Simulation summary

At the r2SCAN meta-GGA level, the Ca-Ag compound CaAg2 (Imma, orthorhombic) (-2% (001) biaxial strain) shows an a of 4.588 angstrom, a lattice parameter b of 7.147 angstrom, a length of lattice vector c of 8.306 angstrom, a volumetric mass density of 6.238 g/cm3, a mean nearest-neighbour distance of 2.895 angstrom and a d_min(Ca–first shell) of 3.210 angstrom. In the lab, CaAg2 (Imma) shows a = 4.68, b = 7.26, c = 8.14 Å (diffraction, on the paper's own axes).
At the r2SCAN meta-GGA level, the W-Co-Ir compound W2CoIr (Pmma, orthorhombic) shows an a of 4.394 angstrom, a lattice parameter b of 10.79 angstrom, a length of lattice vector c of 4.726 angstrom, a volumetric mass density of 18.35 g/cm3, a mean nearest-neighbour distance of 2.630 angstrom and a d_min(Co–first shell) of 2.578 angstrom.
According to r2SCAN meta-GGA, In5N2As2Sb (R3m, rhombohedral) (+2% axial strain in the [0001] direction) has an a of 4.013 angstrom, a length of lattice vector c of 52.24 angstrom, a volumetric mass density of 5.974 g/cm3, a mean nearest-neighbour distance of 2.389 angstrom, a d_min(Sb–first shell) of 2.768 angstrom and a d_max from Sb to its first coordination shell of 2.878 angstrom.
At the r2SCAN meta-GGA level, the titanium bismuth iron oxide TiBi2FeO6 (R-3, rhombohedral) (+3% (0001) biaxial strain) shows an a of 5.906 angstrom, a length of lattice vector c of 12.93 angstrom, a volumetric mass density of 7.878 g/cm3, a mean nearest-neighbour distance of 2.083 angstrom, a d_min(Fe–first shell) of 2.196 angstrom and a d_max from Fe to its first coordination shell of 2.196 angstrom.
According to r2SCAN meta-GGA, the Zr-Co-Cu compound Zr3Co2Cu3 (P-62m, hexagonal) (-0.75% axial strain in the [0001] direction) has an a of 6.681 angstrom, a length of lattice vector c of 3.224 angstrom, a volumetric mass density of 7.759 g/cm3, a mean nearest-neighbour distance of 2.583 angstrom, a d_min(Co–first shell) of 2.581 angstrom and a d_max from Co to its first coordination shell of 2.671 angstrom.
At the HSE06 hybrid DFT level, lithium tetraselenophosphate (Li3PSe4) (Pmn21, orthorhombic) (-1.6% (010) biaxial strain) shows an a of 8.055 angstrom, a lattice parameter b of 7.037 angstrom, a length of lattice vector c of 6.440 angstrom, a volumetric mass density of 3.345 g/cm3, a mean nearest-neighbour distance of 2.314 angstrom and a d_min(P–first shell) of 2.202 angstrom.
According to HSE06 hybrid DFT, the silver cadmium gallium telluride AgCdGaTe3 (P1, triclinic) (Cm atomic arrangement with 71% mixed pairs) has an a of 4.458 angstrom, a lattice parameter b of 6.480 angstrom, a length of lattice vector c of 7.793 angstrom, a volumetric mass density of 5.748 g/cm3 and a mean nearest-neighbour distance of 2.682 angstrom.
At the r2SCAN meta-GGA level, NaBeP (P63/mmc) shows an a of 3.677 angstrom, a length of lattice vector c of 8.714 angstrom, a volumetric mass density of 2.050 g/cm3 and a mean nearest-neighbour distance of 2.429 angstrom.
According to HSE06 hybrid DFT, Al8As3Sb5 (R3m) (at 4 GPa) has an a of 4.152 angstrom, a length of lattice vector c of 81.54 angstrom, a volumetric mass density of 4.294 g/cm3, a mean nearest-neighbour distance of 2.516 angstrom, a d_min(Sb–first shell) of 2.578 angstrom and a d_max from Sb to its first coordination shell of 2.615 angstrom.
According to r2SCAN meta-GGA, BaSrCo4P8 (P4/mmm) has an a of 6.577 angstrom, a length of lattice vector c of 5.422 angstrom, a volumetric mass density of 5.015 g/cm3, a mean nearest-neighbour distance of 2.303 angstrom, a d_min(P–first shell) of 2.158 angstrom and a d_max from P to its first coordination shell of 2.271 angstrom.
At the r2SCAN meta-GGA level, the manganese iron silicide MnFeSi2 (P21, monoclinic) shows an a of 4.486 angstrom, a lattice parameter b of 4.503 angstrom, a length of lattice vector c of 4.501 angstrom, a volumetric mass density of 6.100 g/cm3, a mean nearest-neighbour distance of 2.282 angstrom and a lattice angle β of the conventional cell of 90.61 deg.
At the r2SCAN meta-GGA level, the Ti-Ir compound TiIr (Pm-3m, cubic) shows an a of 3.108 angstrom, a volumetric mass density of 13.28 g/cm3 and a mean nearest-neighbour distance of 2.691 angstrom.
At the r2SCAN meta-GGA level, the Hf-Nb-Pt compound Hf3Nb3Pt2 (Pmm2, orthorhombic) (-3% axial strain in the [010] direction) shows an a of 5.250 angstrom, a lattice parameter b of 5.171 angstrom, a length of lattice vector c of 5.293 angstrom, a volumetric mass density of 13.92 g/cm3, a mean nearest-neighbour distance of 2.679 angstrom and a d_min(Nb–first shell) of 2.618 angstrom.
According to DFT (PBEsol), the Co-Ag-Al compound CoAg6Al (P4/mmm, tetragonal) has an a of 3.985 angstrom, a length of lattice vector c of 7.887 angstrom, a volumetric mass density of 9.721 g/cm3, a mean nearest-neighbour distance of 2.788 angstrom, a d_min(Al–first shell) of 2.818 angstrom and a d_max from Al to its first coordination shell of 2.828 angstrom.
At the DFT (PBEsol) level, U2RhCd8 (P4/mmm) shows an a of 5.384 angstrom, a length of lattice vector c of 8.312 angstrom, a volumetric mass density of 10.19 g/cm3 and a mean nearest-neighbour distance of 2.724 angstrom.
According to r²SCAN+D3(BJ), TiMo3S6Te2 (P3m1, trigonal) (-0.8% (0001) biaxial strain) has an a of 3.270 angstrom, a length of lattice vector c of 25.27 angstrom, a volumetric mass density of 5.556 g/cm3, a mean nearest-neighbour distance of 2.460 angstrom, a d_min(Te–first shell) of 2.699 angstrom and a d_max from Te to its first coordination shell of 2.704 angstrom.
At the HSE06 hybrid DFT level, Li4HF3 (Pm-3m, cubic) (-0.75% axial strain in the [111] direction) shows an a of 4.005 angstrom, a volumetric mass density of 2.217 g/cm3, a mean nearest-neighbour distance of 2.002 angstrom, a d_min(Li–first shell) of 2.002 angstrom, a d_max from Li to its first coordination shell of 2.002 angstrom and a mean lateral strain ε_lat of 0.096 %.
According to HSE06 hybrid DFT, La2LuAlO6 (I4/m) has an a of 5.626 angstrom, a length of lattice vector c of 7.993 angstrom, a volumetric mass density of 7.559 g/cm3 and a mean nearest-neighbour distance of 2.043 angstrom.
According to r2SCAN meta-GGA, ordered GaP0.6As0.4 (C2, monoclinic) (-3% (010) biaxial strain) has an a of 12.00 angstrom, a lattice parameter b of 5.672 angstrom, a length of lattice vector c of 8.488 angstrom, a volumetric mass density of 4.804 g/cm3, a mean nearest-neighbour distance of 2.352 angstrom and a d_min(P–first shell) of 2.335 angstrom.
At the r2SCAN meta-GGA level, NaTi2PbO6 (C2/c) shows an a of 10.48 angstrom, a lattice parameter b of 9.904 angstrom, a length of lattice vector c of 6.230 angstrom, a volumetric mass density of 4.658 g/cm3, a mean nearest-neighbour distance of 1.910 angstrom and a lattice angle β of the conventional cell of 111.5 deg.
At the DFT (PBEsol) level, AlB2-type plutonium diboride (remark: not the ground state) shows an a of 3.112 angstrom, a length of lattice vector c of 3.941 angstrom, a volumetric mass density of 13.35 g/cm3, a mean nearest-neighbour distance of 2.087 angstrom, a d_min(Pu–first shell) of 2.667 angstrom and a d_max from Pu to its first coordination shell of 2.667 angstrom. In the lab, it shows a = 3.18 Å (AlB2 type) and a density of 12.81 g/cm³ (hexagonal, theoretical density).
At the DFT (PBEsol) level, alpha-CdSO4 (Pmn21) shows an a of 6.544 angstrom, a lattice parameter b of 4.726 angstrom, a length of lattice vector c of 4.759 angstrom, a volumetric mass density of 4.705 g/cm3 and a mean nearest-neighbour distance of 1.611 angstrom. Measurements on it find a = 6.558, b = 4.698, c = 4.719 Å (diffraction, on the paper's own axes) and a density of 4.69 g/cm³ (rhombic).
According to HSE06 hybrid DFT, β-TaNO (P21/c, monoclinic) has an a of 4.966 angstrom, a lattice parameter b of 5.027 angstrom, a length of lattice vector c of 5.170 angstrom, a volumetric mass density of 11.02 g/cm3, a mean nearest-neighbour distance of 2.022 angstrom and a lattice angle β of the conventional cell of 99.72 deg. Experimentally, TaNO (P21/c) has a = 4.967, b = 5.035, c = 5.183 Å (baddeleyite (monoclinic), 300 K, powder XRD, on the paper's own axes).
At the HSE06 hybrid DFT level, Ba3SrTaNbO9 (P3m1, trigonal) shows an a of 5.938 angstrom, a length of lattice vector c of 7.673 angstrom, a volumetric mass density of 6.503 g/cm3, a mean nearest-neighbour distance of 2.161 angstrom, a d_min(Ba–first shell) of 2.826 angstrom and a d_max from Ba to its first coordination shell of 2.971 angstrom.